Computed values

Within r²SCAN+rVV10, CdI2-type IrTe2 is found to have an average volume per atom of 24.4 Å^3/atom. Experimentally, IrTe2 (C2) has a volume of 23.77 Å³/atom (100 K, diffraction).

Ba2BiNbO6 (P4/mmm) was studied in MACE-MPA-0 (machine-learned potential), where its VRH shear modulus G equals 49.59 GPa, its E_Hill equals 128.7 GPa, its elastic stiffness c11 equals 215.6 GPa, its elastic stiffness c12 equals 53.24 GPa, its elastic stiffness c13 equals 51.00 GPa and its elastic stiffness c33 equals 209.9 GPa.